{"compound": "Ga2NAs", "space_group": "P-4m2", "method": "GGA-PBEsol", "bulk modulus [GPa]": 105}
{"compound": "PtNi3Ge4", "space_group": "Pm", "method": "GGA-PBEsol", "DOS near EF (about ±0.2 eV) [states/eV per atom]": 0.328}
{"compound": "BaTi3O6", "space_group": "P4/mmm", "method": "MACE-MPA-0 (machine-learned potential)", "remark": "without LO-TO splitting", "top zone-centre optical mode [cm⁻¹]": 728}
{"compound": "ordered PbS0.5Se0.5", "space_group": "R-3m", "system": "biaxial ε∥ = +3%, (0001) plane", "method": "TPSS", "strain energy [meV atom⁻¹]": 10.86, "half-trace of the in-plane stress tensor (compression negative) [GPa]": 2.025}
{"compound": "Ni2AlAs", "space_group": "Pmc21", "system": "biaxial ε∥ = -3%, (010) plane", "method": "PET-OMat-S (machine-learned potential)", "atomic volume [Å³/atom]": 13}
{"compound": "Ge2HfTiO6", "space_group": "I4mm", "system": "external pressure of 6 GPa", "method": "GGA-PBEsol", "harmonic mean of the directional hole effective masses [m₀]": 0.594}
{"compound": "Ni3Au4", "space_group": "Cm", "system": "spins alternating (010) planes", "method": "GGA-PBEsol", "remark": "doubtful: a label or description may not fit the structure that was computed", "DOS near EF (about ±0.4 eV) [states/eV per atom]": 1.217, "largest atomic spin magnetic moment [μ_B]": 0.442, "relative energy E_rel (FM-initialized state taken as zero) [meV per Ni atom]": 3.65}
{"compound": "antifluorite Mg2Sn", "space_group": "Fm-3m", "method": "LDA", "Voigt–Reuss–Hill shear modulus [GPa]": 31.26, "isotropic Young's modulus in the Voigt–Reuss–Hill (VRH) scheme [GPa]": 77.24, "elastic stiffness coefficient c11 [GPa]": 84.15, "elastic stiffness coefficient c12 [GPa]": 30.88, "elastic stiffness coefficient c44 [GPa]": 34.79, "Voigt-Reuss-Hill Poisson ratio ν_VRH": 0.235, "measured": "shear modulus = 34.2 GPa (single crystal, isotropic average of measured single-crystal elastic constants), C11 = 82 GPa, C12 = 20.8 GPa (300 K), C44 = 36.6 GPa"}
{"compound": "CuAlCr4S8", "space_group": "F-43m", "system": "+2% equibiaxial strain in (111), other strain components zero", "method": "GGA-PBE", "net magnetization [Bohr magnetons per atom]": 0.9}
{"compound": "Cr2TaNbO8", "space_group": "Imm2", "method": "GGA-PBEsol", "net magnetization [Bohr magnetons per atom]": 0.5}
{"compound": "ScAlO3", "space_group": "C2/m", "system": "+4.5% equibiaxial strain in (001), other strain components zero", "method": "LDA", "remark": "doubtful", "conduction-band effective mass [m₀]": 1.60}
{"compound": "pyrite-type MgTe2", "method": "PET-OMat-S+D3(BJ) (machine-learned potential)", "speed of sound (longitudinal, polycrystalline) [km/s]": 3.810, "transverse sound velocity vt of the polycrystalline aggregate [km/s]": 2.176, "Debye temperature ΘD from the average sound velocity [K]": 236.0}
{"compound": "K3Cu3As2", "space_group": "R-3m", "system": "+3% biaxial strain in the (0001) plane, other dimensions held", "method": "HSEsol", "calculated direct gap Eg,dir [eV]": 2.056}
{"compound": "Ti2NbCN2", "space_group": "P-3m1", "system": "biaxial ε∥ = -1.5%, (0001) plane", "method": "GGA-PBE", "calculated electronic band gap [eV]": 0.0}
{"compound": "CdIn4As4O", "space_group": "R3m", "method": "GGA-PBE", "atomic volume [Å³/atom]": 27}
{"compound": "Pb2TiSnO6", "space_group": "Pmm2", "system": "biaxial ε∥ = -1%, (001) plane", "method": "SevenNet-0 (machine-learned potential)", "atomic volume [Å³/atom]": 14}